First-principles data

[DFT (PBEsol)] ZrTa3Nb4 in P4/mmm: density of states within about 0.4 eV of the Fermi level = 1.462 states/eV per atom
[DFT (PBEsol)] Zn3Ta2O8 in C2/c, Sc substituting for Zn (site 2 of 2), 1 in 6: calculated widest gap near the Fermi level = 3.229 eV, calculated gap between filled and empty levels = 0.000 eV [experiment: undoped Zn3Ta2O8 (C2/c): band gap 4.5 eV (powder, UV-Vis diffuse reflectance)]
[r2SCAN meta-GGA] kurgantaite SrCaH2B5O10Cl, B-site Al (Al_B) (site 5 of 5), 1 in every 10 substituted: calculated widest gap near the Fermi level = 5.804 eV, calculated gap between filled and empty levels = 5.804 eV
[MACE-MPA-0 (machine-learned potential)] Sr5Zn6 in No. 12, Zn-site Mg (Mg_Zn) (site 3 of 3), 1 in every 18 substituted: substitution energy = 0.5 eV
[HSE06 hybrid DFT] Ti3VC2N2 (010) in No. 8, 4.5 Å thick layer: calculated band gap = 0.0 eV
[r2SCAN+D3(BJ)] Ta2Nb4CN5 in No. 187: density of states within about 0.4 eV of the Fermi level = 0.275 states/eV per atom
[MS-B86bl] Ta4NbCN4 in No. 156, Nb-site Mo (Mo_Nb), 1 in every 4 substituted: density of states within about 0.4 eV of the Fermi level = 0.281 states/eV per atom
[MS-B86bl] TiV3 in P4/nmm, (100) surface, 8.9 Å film (remark: doubtful: it includes the strain energy of another functional's geometry): surface energy = 2.3 J/m²